DFT results

Y2PbS4 (space group Cmcm, No. 63) by DFT (r2SCAN) → mean surface energy of the equilibrium shape 0.53 J/m², share of the equilibrium shape on its main form of face 34 %, flatness of the equilibrium shape 1.25, elongation of the equilibrium shape 1.02, sphericity of the equilibrium shape 0.87, formation energy of a 5 nm particle -1.793 eV per atom
PtNi6Ge (space group Fm-3m, No. 225) by DFT (r2SCAN) → density 11.17 g/cm³, energy above competing phases 20 meV/atom, cohesive energy 4.81 eV/atom, states at Fermi level 0.65 per eV per atom
MnRhGe (space group Pnma) by DFT (r2SCAN) → volume 14.9 Å³ per atom [observed: MnRhGe (Ima2): volume 14.71 Å³/atom (diffraction)]
Hf8Ba7S23 (space group Pc, No. 7) by r2SCAN+rVV10 → energy of formation -2.09 eV per atom
Nd2Sc13Hf15N30 (space group C2/m) by DFT (r2SCAN) → energy of formation -2.05 eV per atom
Au2PdCs2 (space group Cmcm, No. 63) by r2SCAN+rVV10 → volume 32.5 Å³ per atom
Ti2Hf5N8 (space group Immm, No. 71) by DFT (r2SCAN) → volume 11.6 Å³ per atom
CdBaSiSe4 (space group Ama2, No. 40) by G0W0 from r2SCAN → calculated excess of the least direct gap over the band gap by G0W0, before the exciton 0.00 eV
MgCsI3 (space group P6_3/mmc, No. 194) by hybrid DFT (HSE06) → calculated band gap 4.05 eV [observed: band gap 4.8 eV (CsNiCl3 type, approximate value)]
NaZr2N3 (space group I4/mmm), (101) surface by DFT (r2SCAN) (remark: may be polar) → surface energy 1.39 J/m²
GaSiHS (space group Pnma, No. 62) by HSE06 with spin-orbit coupling where it matters, averaged at 300 K → mean hole mass in HSE06 0.73 mₑ
BeLi2O2 (space group Pna2_1, No. 33) by DFT (r2SCAN) → shear modulus 80 GPa, Young's modulus 195 GPa
W6ThSe6S2 (space group R-3, No. 148) by r2SCAN+rVV10 → volume 20.0 Å³ per atom
Ga2Ba6O9 (space group I4/m, No. 87) by DFT (r2SCAN) → bulk modulus 74 GPa
Hg2AgLu (space group Fm-3m, No. 225) by DFT (r2SCAN) → energy of formation -0.31 eV per atom
Sn14Ni16Zr15Sb2 (space group I-42m, No. 121) by DFT (r2SCAN) → bulk modulus 127 GPa
Cs5Cd4As2Te2I3 (space group P4/mmm) by hybrid DFT (HSE06) → calculated least direct gap 2.03 eV, calculated band gap with spin-orbit coupling 1.85 eV
Hf2ScHgN2 (space group P-3m1, No. 164) by DFT (r2SCAN) → net moment 0.00 μB per atom
AlInCu2Se2S2 (space group P1, No. 1), (100) face by DFT (r2SCAN) → surface energy 0.47 J/m²
Sn2Sc9N8 (space group P-3m1, No. 164) by r2SCAN+rVV10 → energy of formation -1.95 eV per atom
LuTc2 (space group P63/mmc) by DFT (r2SCAN) → energy of formation -0.28 eV per atom
Ni2BiO4 (space group Fd-3m, No. 227) by DFT (r2SCAN) (remark: the magnetic order is undecided) → largest atomic moment 1.50 μB, magnetisation 0.43 T, size of the spin polarisation at Fermi level 21 %, lead of parallel spins over the best other order 1 meV per magnetic atom
Gd16Si7O40As (space group P1, No. 1) by DFT (r2SCAN) → volume 13.1 Å³ per atom
V11S20 (space group C2/m, No. 12) by DFT (r2SCAN) (remark: the magnetic order is undecided) → net moment 0.48 μB per atom
Li6Zn4Si3O13 (space group P63) by hybrid DFT (HSE06) → net moment 0.00 μB per atom
Al3ZrY5Si6 (space group Imm2, No. 44) by DFT (r2SCAN) → shear modulus 69 GPa, Young's modulus 169 GPa
FeS2C2N2 (space group C2/m, No. 12) by r2SCAN+rVV10 → exfoliation energy 14.6 meV/Å²
sulvanite-type NbCu3S4, no spin by hybrid DFT (HSE06) → calculated least direct gap 3.16 eV, density 3.97 g/cm³
Cu21W11Se4S40 (space group P1) by DFT (r2SCAN) → shear modulus 15 GPa, Young's modulus 36 GPa
B2 AgMg (space group Pm-3m, No. 221), (111) face by DFT (r2SCAN) → work function 3.78 eV
GeAs (space group Cmce, No. 64) by DFT (r2SCAN) → volume 28.5 Å³ per atom
GaPt7O15F (space group R3, No. 146) by B3LYP → density 11.56 g/cm³, energy above competing phases 173 meV/atom